First-principles data

## In₃Ga₂P₂As₃ [R3m]
r2SCAN meta-GGA results
volume: 25.1 Å³ per atom

## CdI2, sheet
DFT (PBEsol) results
lowest optical phonon at the zone centre (negative if imaginary): 51.45 cm⁻¹

## HfTaC₂ [P4/mmm]
SevenNet-l3i5 (machine-learned potential) results
bulk modulus: 288 GPa

## C11b MoGe₂, -1% isotropic strain within the (001) plane
r2SCAN meta-GGA results
volume: 14.8 Å³ per atom
observed: unstrained MoGe2 (Pnma): volume 15.65 Å³/atom (diffraction)

## KTaO₃ [Pm-3m]
GW (G0W0@PBE) results
calculated band gap: 3.17 eV
observed: band gap 3.5 eV (powder, diffuse reflectance)

## MoIrGe2 [P21], -0.8% biaxial strain in the (001) plane
PW91 results
density of states within about 0.2 eV of the Fermi level: 0.630 states/eV per atom

## SnSi₂Ge₃ [I-4m2], +1.5% equibiaxial strain in (001), other strain components zero
DFT (PBE) results
remark: without LO-TO splitting
top optical phonon: 359 cm⁻¹

## K2Sn2AsSb [P3m1], +2% uniaxial strain along [1-100]
GW (G0W0@PBE) results
remark: doubtful: the step to a band edge, which was taken from another method's bands, may not hold here
calculated band gap: 0.21 eV

## Ga₆As₂PSb₃ [P31m]
SevenNet-l3i5 (machine-learned potential) results
energy of formation: -0.21 eV per atom

## AgCuCoSn [F-43m], at 10 GPa
SCAN results
density of states within about 0.2 eV of the Fermi level: 0.248 states/eV per atom
mean Fermi velocity: 9.010 10⁵ m/s

## BaAg₂ZrTe₄ [Cmm2], at 1 GPa
GLLB-SC results
calculated band gap: 1.91 eV

## 4H-SiC [P6₃mc], -2.4% strain applied along the [0001] axis
Tersoff (force field) results
energy relative to the unstrained cell: 10.13 meV/atom
uniaxial stress, positive in tension: -13.16 GPa

## Nb₃Ge [Pm-3m]
r2SCAN meta-GGA results
energy of formation: -0.24 eV per atom

## Ag₃IBr₂ [P-3m1]
AM05 results
calculated band gap: 0.56 eV

## ordered In₀.₇₅Ga₀.₂₅Bi [Cm]
r2SCAN+rVV10 results
remark: doubtful
density of states within about 0.2 eV of the Fermi level: 0.073 states/eV per atom

## HfC [P63mc]
DFT (PBE) results
volume: 14.8 Å³ per atom

## Cd2SnSe3 [P-3m1]
r2SCAN meta-GGA results
volume: 24.4 Å³ per atom

## NaBrF₂ [R-3m], lattice parameters set to NaIF₂ values
MS2 results
calculated smallest direct gap: 3.706 eV

## Ga₂Al₂P₃As [Pm]
PBE+D3(BJ) results
hole mass (harmonic mean over directions): 0.232 m_e

## HfZrNbN₃ [Imm2]
SevenNet-0 (machine-learned potential) results
volume: 11.7 Å³ per atom

## Ti₃VO₈ [P-4m2]
LAK results
largest spin moment on one atom: 1.053 μB

## PbO, 2D sheet, uniaxially strained in-plane by +3%, normal to a shortest lattice vector
DFT (PBE) results
mean distance to the nearest neighbour: 2.335 Å
height between the outermost atoms: 2.392 Å
shortest distance from Pb to its first shell of neighbours: 2.335 Å
longest distance from Pb to its first shell of neighbours: 2.371 Å
transverse strain in the plane: -2.961 %

## InGaN2 [P63mc], at 2 GPa
DFT (PBE) results
volume: 12.9 Å³ per atom

## GaAlN2 [Cm], -2% biaxial strain in the (001) plane
SevenNet-l3i5+D3(BJ) (machine-learned potential) results
volume: 10.7 Å³ per atom